| crystal | space group | method | result | experiment |
|---|---|---|---|---|
| Ba₃NbN₃ | P6₃/m | PBEsol | average volume per atom 23.8 Å3/atom | - |
| La2YNb3O12 | C2/c | r2SCAN | average volume per atom 13.4 Å3/atom | - |
| SrCa₄ | P6₃/mmc | r2SCAN+rVV10 | magnetic moment per atom 0.11 Bohr magnetons per atom | - |
| Ba2Hg | I4/mmm | r2SCAN+rVV10 | average volume per atom 44.2 Å3/atom | volume = 44.66 Å³/atom (diffraction) |
| La₃AlS₆ | Pnn2 | r2SCAN | average volume per atom 23.5 Å3/atom | - |
| Cs₂NaRhCl₆ | Fm3̄m | the Bethe-Salpeter equation (on r2SCAN's bands) | Bethe-Salpeter binding energy Eb of the first singlet exciton 2.059 eV; exciton singlet–triplet splitting 416.5 meV | - |
| Na₃AgBr₄ | Pm3̄m | r2SCAN | ε∞ 3.37 | - |
| LiPtAl2 | Fm-3m | r2SCAN | intermediate principal plasma energy normalized to the largest 1 | - |